Calculated properties

crystal & symmetry & system & measured & theory & remark & result \\
\hline
cubic ZnS & - & [001] axis strained by +1.6%, remaining dimensions unchanged & - & DFT (PBE) & - & avg. NN distance r$_{NN}$ 2.370 Å; d$_{min}$(S–first shell) 2.370 Å; maximum first-shell S–neighbour separation r$_{max}$ 2.370 Å \\
cubic Ca$_3$CSe & No. 221 & - & - & rSCAN & without LO-TO splitting & ω$_{max}$(Γ) 379 1/cm \\
rhombohedral CdPbSe$_2$ & No. 166 & - & - & DFT-LDA & - & formation energy from the elements -0.54 eV atom⁻¹ \\
orthorhombic CdZnSiTe$_4$ & No. 39 & - & - & DFT (PBE) & doubtful & harmonic mean of the directional hole effective masses 0.326 m_0 \\
GeBiSbTe4 & - & ultrathin sheet & - & WC & - & m$_e$* 0.09 m_0 \\
monoclinic Pb$_3$SeTe$_2$ & No. 12 & C2/m atomic arrangement & - & MACE-MPA-0 (machine-learned potential) & - & energy relative to the ordered Immm structure -3.306 meV atom⁻¹ \\
tetragonal Cd$_2$BeSSe$_2$ & No. 119 & - & - & r2SCAN meta-GGA & - & ε$_s$ 9.5 \\
monoclinic Hf$_2$ZrWC$_4$ & No. 12 & - & - & r2SCAN meta-GGA & - & lattice constant a 10.73 Å; length of lattice vector b 3.230 Å; c lattice constant 5.590 Å; volumetric mass density 11.84 g/cc; avg. NN distance r$_{NN}$ 2.250 Å; β (conventional cell) 100.1 deg \\
rhombohedral BaAl$_2$SnO$_6$ & No. 146 & - & - & DFT (PBE) & - & m$_e$* 0.31 m_0 \\
zinc-blende InP & F-43m & - & volume = 25.03 Å³/atom (diffraction) & DFT (PBE) & - & volume per atom 26.8 Å^3/atom \\
SnSi3O8 & Cmmm & - & - & rigid-ion Morse (force field) & - & energy relative to the ordered Immm structure -11.84 meV atom⁻¹ \\
rhombohedral Hf$_3$Zr$_2$N$_5$ & No. 166 & uniaxial [010] strain of +1.5% & - & DFT (PBE) & - & lattice constant a 3.228 Å; c lattice constant 39.32 Å; volumetric mass density 10.96 g/cc; avg. NN distance r$_{NN}$ 2.261 Å; d$_{min}$(Hf–first shell) 2.243 Å; maximum first-shell Hf–neighbour separation r$_{max}$ 2.287 Å \\
trigonal AgSbSeTe & No. 156 & +1% biaxial strain parallel to (0001) & - & DFT (PBE) & doubtful: the gap is so narrow that the bands may be crossed or inverted & calculated VBM–CBM gap 0.09 eV \\
VMoSi2 & Pmmm & - & - & DFT (PBE) & - & calculated VBM–CBM gap 0.00 eV \\
rhombohedral AuAlI$_4$ & No. 166 & - & - & rVV10 & - & average DOS within approximately ±0.2 eV of the Fermi level 1.016 states/eV per atom \\
hexagonal AuGaS$_2$ & No. 187 & using the TlGaS$_2$ cell parameters & - & DFT-LDA & - & average DOS within approximately ±0.2 eV of the Fermi level 0.302 states/eV per atom \\